First-principles data

r²SCAN predicts that a (0 1 0)-oriented orthorhombic BaHfTi₃N₅ surface (#63) has a specific surface energy of 0.52 J m-2.
Experiment gives SrTa2O6 (Pnma) a volume of 13.12 Å³/atom (diffraction). HSE predicts that cubic SrTa₂O₆ (#225) has a V/N of 13.7 A^3/atom.
As measured, La2O3 (Ia-3) has a density of 5.898 g/cm³ (cubic). As measured, La2O3 (C-form, Ia-3) has an optical gap of 5.6 eV (film, onset of strong absorption, UV absorption edge). HSE predicts that cubic La₂O₃ has a calculated lowest direct bandgap of 5.12 eV, a crystal density of 5.93 g cm⁻³ and a formation energy ΔE_cp relative to the most competing phases of -484 meV per atom.
r²SCAN gives Ti3Ta22Hg5 (P4) a crystal density of 15.44 g cm⁻³, a formation energy ΔE_cp relative to the most competing phases of 52 meV per atom, an E_coh per atom of 6.36 eV atom⁻¹ and a DOS at the Fermi level of 0.87 per eV per atom.
r²SCAN+rVV10 gives YBi3O9 (P-31m) a crystal density of 7.49 g cm⁻³, a formation energy ΔE_cp relative to the most competing phases of 200 meV per atom and an E_coh per atom of 4.29 eV atom⁻¹.
r²SCAN gives monoclinic NaMo₂O₅ (#12) a crystal density of 5.17 g cm⁻³, a formation energy ΔE_cp relative to the most competing phases of 148 meV per atom, an E_coh per atom of 5.34 eV atom⁻¹ and a DOS at the Fermi level of 0.21 per eV per atom.
r²SCAN+rVV10 predicts that NaTiS4 (P21/c) has a calculated lowest direct bandgap of 1.24 eV.
Experimentally, Sr2Nb2O7 (Cmc21) has a volume of 13.58 Å³/atom (diffraction). GGA-PBEsol gives cubic Sr₂Nb₂O₇ (#227) a V/N of 13.6 A^3/atom.
r²SCAN predicts that rhombohedral CaSn₂P₂ (#166) has a B_0 of 49 GPa.
r²SCAN gives monoclinic BaSi₂O₂N₂ (#14) a B_0 of 71 GPa.
r²SCAN predicts that tetragonal Fe₇Rh₂Al (#123) has a total magnetic moment per atom of 2.02 μB/atom.
GGA-PBEsol predicts that a (1 0 1)-oriented tetragonal BaSrScGaSnO₃ surface (#129) has a specific surface energy of 0.72 J m-2.